SnGe₂C (R3m), gallium dopant on a germanium site (Ga(Ge)) (next to 3 Ge and 1 Sn), 1 in 14 by DFT-PBEsol → density of states within about 0.4 eV of the Fermi energy 0.111 states/eV per atom
sodium bismuth sulfide (Fdd2) by HSE06@PBE → calculated band gap 1.21 eV; vs experiment: NaBiS2 (alloy, Fm-3m): band gap 1.4 eV (nanostructure, optical absorption)
orthorhombic zinc germanium nitride (Pna2₁), (100) slab, 8.1 Å film by HSE06@PBE → calculated band gap 2.32 eV; vs experiment: bulk ZnGeN2 (orthorhombic, Pna21): band gap 3.3 eV (direct)
TiSnS₄ (Imma), (110) slab, 10.0 Å film by DFT-PBE → E_vac − E_CBM 5.28 eV
t-zirconium dioxide, (100) slab, 7.2 Å film by HSE06@PBE → calculated band gap 5.32 eV; vs experiment: bulk ZrO2 (tetragonal, P42/nmc): band gap 5.8 eV
Cu₃Al (P4/mmm), tin dopant on an aluminum site (Sn(Al)), 1 in 8 by DFT-PBE → density of states within about 0.4 eV of the Fermi energy 0.295 states/eV per atom
Au3In (Pmmn), (100) surface, 7.0 Å film by DFT (LDA) → γ_surf 0.97 J m⁻²
MoPO₅ (P4/n), tin dopant on a phosphorus site (Sn(P)), 1 in 4 by revPBE (remark: doubtful: it includes the strain energy of another functional's geometry) → ΔE_sub 3.37 eV
In₆AsP₂Sb₃ (P31m) by optB88-vdW → mixing energy relative to In₂PSb and In₂AsSb in the P3m1 structure -0.995 meV atom⁻¹
SnSi₂Ge₃ (P3m1), (112̄0) slab, 6.1 Å film, hydrogen-capped by DFT-r2SCAN → calculated band gap 1.70 eV
ZnCdIn4O8 (F-43m) by MACE-MPA-0 (machine-learned potential) → transverse acoustic velocity v_T in polycrystalline form 2.747 km/s, Debye temperature from elastic constants 381.9 K
TaSe2 (P63/mmc) by DFT (LDA) → density of states within about 0.2 eV of the Fermi energy 0.788 states/eV per atom
Na4SnO4 (P-1), neutral Cu interstitial, 36-atom cell, from the pure elements by MACE-MPA-0 (machine-learned potential) → E_form 1.55 eV
SrPbZrTiO6 (Pmm2) by DFT-PBE → E_form -2.79 eV atom⁻¹
Ti2AuCu (P4mm), Zr substituting for Ti (next to 2 Au, 4 Cu and 8 Ti), 6.25% Zr by DFT-PBEsol → density of states within about 0.4 eV of the Fermi energy 0.594 states/eV per atom
WNi (P4/mmm) by DFT-PBEsol → calculated band gap 0.00 eV
WReS₄ (C2/m), 2D sheet, 2 layers by r2SCAN+D3(BJ) → workfunction 4.36 eV
IrCuAl2 (Cmme), (110) surface, 4.3 Å film by rev-vdW-DF2 (remark: doubtful: it includes the strain energy of another functional's geometry) → γ_surf 1.81 J m⁻²
Na₂Cd₃Se₂S₂ (Cmm2) by DFT-PBEsol → mass per unit volume 4.289 g cm⁻³, average distance from each atom to its closest neighbor 2.620 angstrom, lattice parameter along the a axis 8.594 angstrom, unit-cell parameter b 8.848 angstrom, lattice constant c 6.163 angstrom, mean S–neighbor distance (5 nearest neighbors) 2.613 angstrom
2H-copper gallium oxide, (101̄0) slab, 12.7 Å film by DFT-PBEsol → E_vac − E_CBM 4.15 eV
CoWP (Pnma), (010) slab, 7.5 Å film by DFT (LDA) → density of states within about 0.2 eV of the Fermi energy 0.993 states/eV per atom
PbSi₄CGe₄ (Imm2), antimony dopant on a germanium site (Sb(Ge)) (site 1 of 4), 5% Sb by r2SCAN+rVV10 → density of states within about 0.4 eV of the Fermi energy 0.159 states/eV per atom
LiAgF₂ (Pmn2₁), (110) slab, 8.5 Å film by HSEsol → ionisation energy 7.78 eV
Sc₅InN₆ (P3̄m1), manganese dopant on a scandium site (Mn(Sc)) (site 3 of 3), 1 in 15 by DFT-PBEsol → total spin moment m_s of the cell 2 μ_B, maximum atom-resolved spin moment 2.274 μ_B
InBAs2 (R3m) by revPBE+D3(BJ) → mean atomic volume 20.4 Å3/atom
Sr₂Ca₂Bi₂O (Imm2), (100) slab, 9.6 Å film by DFT-PBEsol → average distance from each atom to its closest neighbor 2.694 angstrom, z_max − z_min of the slab's atomic positions 7.488 angstrom, shortest interatomic distance d_min 2.219 angstrom
platinum disulfide, neutral missing sulfur atom (v(S)) in a sheet, under +2% of biaxial strain in its plane, 36-atom cell by DFT-PBE (remark: doubtful) → ionisation energy 5.69 eV
Sc₃CuAu₂Si₃ (Amm2) by DFT-PBE → calculated band gap 0.00 eV
SnGeBi₂Sb₂S₈ (R3m) by rVV10 → mean atomic volume 25.3 Å3/atom
Ga2AlAs3 (P3m1) by DFT (LDA) → calculated largest eigenvalue gap in the neighborhood of the Fermi level 0.627 eV, calculated energy separation between the highest filled and lowest empty states 0.627 eV
Hf₂Ti₂NbN₅ (R3m) by DFT-r2SCAN → density of states within about 0.4 eV of the Fermi energy 0.365 states/eV per atom
Nb₃CN₂ (Amm2), (010) slab, 9.1 Å film by DFT-PBEsol → workfunction 4.17 eV